Simulation summary

With r2SCAN, we obtain for a bromine substitutional on selenium (4-fold site) in monoclinic Bi<sub>2</sub>Se<sub>3</sub>O<sub>10</sub> (space group No. 15) (1 out of 6) an energy of substitution of 5.48 eV.

Calculations on a sheet of InGaSe2 (space group Pmma) (2 layers) with PET-MAD-S 1.6+D3(BJ) (machine-learned potential) yield a cleaving energy of 0.29 J m⁻².

Calculations on cubic CaF<sub>2</sub> (space group No. 225) with LDA yield an atomic volume of 12.9 A^3/atom. Experimentally, CaF2 (Fm-3m) has a volume of 13.50 Å³/atom (100 K, diffraction).

With PBEsol, we obtain for the DyCo2Ge2(100) surface (space group #139) (thickness t = 3.9 Å) a work function φ of 4.25 eV.

With HSE06, we obtain for the (100) monoclinic FeCo<sub>4</sub>Ni<sub>8</sub> surface (space group No. 12) (3.9 Å thick) a theoretical bandgap energy of 0.00 eV.

With r2SCAN, we obtain for a neutral vacant beryllium site in tetragonal BeCu<sub>2</sub>I<sub>4</sub> (space group No. 121) (35-atom cell, μ<sub>i</sub> = μ<sub>i</sub>(pure element)) an E<sub>f</sub> of 1.83 eV.

With PBEsol, we obtain for the (001) lacunar spinel V<sub>4</sub>GeSe<sub>8</sub> surface (15.1 Å thick) a net magnetization of 0.32 μ_B/atom.

Calculations on orthorhombic NaNiO<sub>2</sub> (space group No. 59) with PBEsol+DMFT yield a largest screened d-shell local moment in the paramagnetic phase of 0.985 Bohr magnetons and a maximum instantaneous local moment of a d shell of 1.326 Bohr magnetons.

Calculations on an indium substitutional on silver in tetragonal ordered Sr<sub>0.75</sub>Ca<sub>0.25</sub>Ag (space group No. 123) (1 out of 16) with r2SCAN yield an energy of substitution of -0.58 eV.

Calculations on the (10-10) trigonal ScGaAl<sub>2</sub>O<sub>6</sub> surface (space group No. 164) (8.2 Å thick) with HSE06 yield a theoretical E<sub>g</sub> (direct) of 4.078 eV.

Calculations on the (110) surface of Pb4SnSeTe4 (space group I4mm) (12.7 Å film) with PBEsol yield a valence band maximum below the vacuum level of 4.32 eV.

Calculations on rhenium replacing nickel in NiBaO3 (space group P63mc, #186) (substituted fraction x = 1/6) with PBEsol+SOC yield a total magnetic moment per cell of 2.994 Bohr magnetons, a max. atomic spin moment m<sub>s</sub> of 1.033 Bohr magnetons and a largest magnitude of the atomic orbital moment μ<sub>L</sub> of 0.064 Bohr magnetons.

Calculations on Zr3TiTa2Ge4 (space group Amm2) with PBEsol yield an atomic volume of 17.4 A^3/atom.

Calculations on a phosphorus substitutional on nitrogen in rhombohedral Lu<sub>2</sub>C<sub>3</sub>N<sub>6</sub> (space group No. 155) (1 out of 24) with HSE06 yield an energy of substitution of 2.16 eV.

With PET-OMat-S (machine-learned potential), we obtain for orthorhombic Hf<sub>2</sub>NiC (space group No. 63) a K<sub>0</sub> of 179 GPa.

Calculations on monoclinic Cd<sub>2</sub>ZnNAs (space group No. 11) with PBEsol yield an atomic volume of 17.7 A^3/atom.